TaW2Cu (F-43m, cubic) was studied in PBE+SOC, where its average volume per atom equals 15.7 Å³/atom. Within PET-OMAD-S (machine-learned potential), Mg2AgAu (P4/mmm, tetragonal) is found to have an average volume per atom of 17.4 Å³/atom. Within PET-OMAD-S (machine-learned potential), L12 LaPd3 (Pm-3m) (-2.4% biaxial strain in the (001) plane) is found to have an average volume per atom of 17.5 Å³/atom. Experiment gives unstrained LaPd3 (Pm-3m) a volume of 18.85 Å³/atom (diffraction). Within PET-OMAD-S (machine-learned potential), zinc-blende GaP (F-43m) (-0.8% biaxial strain in the (001) plane) is found to have an average volume per atom of 19.9 Å³/atom. Measurements on unstrained GaP (F-43m) find a volume of 20.24 Å³/atom (diffraction). 2H-SiC (under 10 GPa) was studied in optB88-vdW, where its average volume per atom equals 10.1 Å³/atom. Measurements on SiC (P63mc) at ambient pressure find a volume of 10.34 Å³/atom (diffraction). zinc-blende ZnS was studied in PBE+D3, where its average volume per atom equals 19.4 Å³/atom. Measurements on ZnS (F-43m) find a volume of 20.51 Å³/atom (diffraction). Within Tersoff (force field), ZB GaAs ((001)-plane biaxial strain: +3%) is found to have an average volume per atom of 23.4 Å³/atom. In the lab, unstrained GaAs (F-43m) shows a volume of 22.59 Å³/atom (diffraction). NaAs3 (R-3m, rhombohedral) was studied in r²SCAN, where its average volume per atom equals 35.0 Å³/atom. Within GFN1-xTB (tight binding), PtS (P42/mmc, tetragonal) (-1.5% uniaxial strain parallel to [001]) (remark: doubtful: it relaxed to a cell whose proportions differ from the given one's by over 8%) is found to have an average volume per atom of 18.7 Å³/atom. Experiment gives unstrained PtS (P42/mmc) a volume of 18.36 Å³/atom (diffraction). Ti2CS (P63/mmc, hexagonal) was studied in r²SCAN, where its average volume per atom equals 12.5 Å³/atom. Experiment gives it a volume of 12.49 Å³/atom (diffraction). In2ScN3 (P-3m1, trigonal) was studied in GGA-PBEsol, where its average volume per atom equals 12.1 Å³/atom. Within CHGNet 0.3.0 (machine-learned potential), B2 MgY (+0.8% uniaxial strain parallel to [110]) is found to have an average volume per atom of 27.5 Å³/atom. In the lab, unstrained MgY (Pm-3m) shows a volume of 27.37 Å³/atom (diffraction). w-BN (P63mc) was studied in rVV10, where its average volume per atom equals 6.0 Å³/atom. Experimentally, BN (F-43m) has a volume of 5.91 Å³/atom (diffraction). Within optB86b-vdW, TaVC (P3m1, trigonal) is found to have an average volume per atom of 12.4 Å³/atom. Within optB88-vdW, PbBe2P2 (P-3m1, trigonal) is found to have an average volume per atom of 17.3 Å³/atom. Within r²SCAN, NaNCO (R3m, rhombohedral) (under 5 GPa) is found to have an average volume per atom of 12.1 Å³/atom. As measured, NaNCO (R3m) at ambient pressure has a volume of 13.93 Å³/atom (diffraction).